Computed values

As measured, ScSe (Fm-3m) has a volume of 20.09 Å³/atom (diffraction).
Task: estimate the MS-B86bl result for ScSe [P-6m2].
Answer: cell volume per atom 21 A^3/atom

Q: What does AM05 give for TiCuAl2 [P4mm]?
A: The calculated band gap E_g is 0.0 eV.

Task: estimate the PBEsol result for TiMoCu [P4/nmm].
Answer: mean density of states in a window of roughly ±0.2 eV centred on E_F 0.527 states/eV per atom, G_VRH 88.42 GPa, E_Hill 229.4 GPa, elastic stiffness c11 310.7 GPa, elastic stiffness c12 144.7 GPa and elastic stiffness c13 119.0 GPa

Q: What does HSE06 give for CrFe2GaC [P4/mmm] (remark: doubtful)?
A: The cell volume per atom is 13 A^3/atom.